Simulation summary

spinel ZnCo2O4, on the r2SCAN+U structure by G0W0 and the Bethe-Salpeter equation, for the lowest exciton, which may be dark or indirect → calculated optical bandgap (Eg^opt) 1.70 eV; vs lab value: ZnCo2O4 (Fd-3m): band gap = 1.3 eV (film, x-ray photoemission and absorption with optical spectroscopy)